Formula, Symmetry, Theory, Remark, Theoretical band gap [eV], experimental value
triclinic Gd3CuO6, "P-1, #2", HSE, -, 2.1, -
Zn2SnGeN4, Pmn21, r2SCANh, -, 1.8, -
monoclinic SrAlSiN3, "P2_1, #4", HSE, -, 4.6, -
Ca3CdTe4, P-43m, r2SCAN+rVV10, -, 2.3, -
monoclinic Ag2CuAsS4, "Pc, #7", HSE, -, 1.4, -
CaCdSe2, Pmn21, r2SCAN+rVV10, -, 2.2, -
hexagonal BiInO2, "P6_3/mmc, #194", r2SCAN+rVV10, -, 0.0, -
luzonite-type Ga3AlAs4, -, TASK, -, 1.9, "Ga0.75Al0.25As (alloy, F-43m): band gap 1.81 eV (film, 300 K, direct, reflectivity)"
orthorhombic sodium tantalate, "Pnma, #62", PBE0, -, 4.9, "band gap 4.0 eV (perovskite, powder, solid-state synthesis at 850 °C)"
monoclinic LaBiO4, "C2/c, #15", HSE, -, 2.7, -
iron pyrite (FeS2), -, r2SCAN+rVV10, -, 0.9, -
orthorhombic potassium tritelluride, "Cmc2_1, #36", DD-RSH-CAM with spin-orbit coupling, -, 1.0, -
tetragonal Zn5SeS4, "I-4m2, #119", r²SCAN, -, 2.4, -
monoclinic TmYO3, "C2, #5", DD-r2SCANH, 4f levels left out, 6.9, -
orthorhombic Ba5Bi2O2, "Ima2, #46", HSE, -, 1.5, -
orthorhombic Pb3CdSe4, "Cmmm, #65", r2SCAN+rVV10, without spin-orbit coupling, 0.2, -
orthorhombic MgHgSe2, "Pmn2_1, #31", DD-RSH-CAM with spin-orbit coupling, -, 1.8, -
cubic cesium silver bismuth bromide, "Fm-3m, #225", HSE, -, 2.1, band gap 2.3 eV (indirect)
monoclinic CsCu3TiSe4, "P2, #3", HSE, -, 1.9, -
orthorhombic lanthanum yttrium oxide, -, HSE, -, 6.3, -
cubic Ag3AuTe2, "I4_132, #214", HSE, -, 0.5, "band gap 0.58 eV (cubic petzite, powder, 300 K, UV-Vis-NIR diffuse reflectance)"
chalcopyrite CaGeN2, -, HSE, -, 4.1, -
hexagonal Sc2CBi, "P6_3/mmc, #194", r²SCAN, -, 0.0, -
tetragonal MgCdGe2P4, "I-4, #82", DD-r2SCANH with spin-orbit coupling, -, 2.2, -
tetragonal CsLiZnS2, "I-4m2, #119", r2SCAN+rVV10, -, 3.2, -
tetragonal Fe2Rh5Si, "P4/mmm, #123", r²SCAN, -, 0.0, -
double perovskite Ca2ScSbO6, -, DD-r2SCANH with spin-orbit coupling, -, 7.1, -
Nb15MoO40F, C2, DD-r2SCANH with spin-orbit coupling, -, 3.9, -
monoclinic sodium antimony disulfide, -, HSE06 with spin-orbit coupling, -, 1.4, "band gap 1.73 eV (monoclinic, powder, 300 K, UV-Vis diffuse reflectance)"
phenacite (beryllium silicate), -, HSE, -, 7.9, "band gap 8.5 eV (single crystal, 300 K, estimate from VUV reflection and luminescence excitation spectra)"
trigonal Mg3SeS2, "P-3m1, #164", r2SCAN+rVV10, -, 2.6, -
orthorhombic Mg6Ge2Si, "Immm, #71", HSE, -, 0.5, -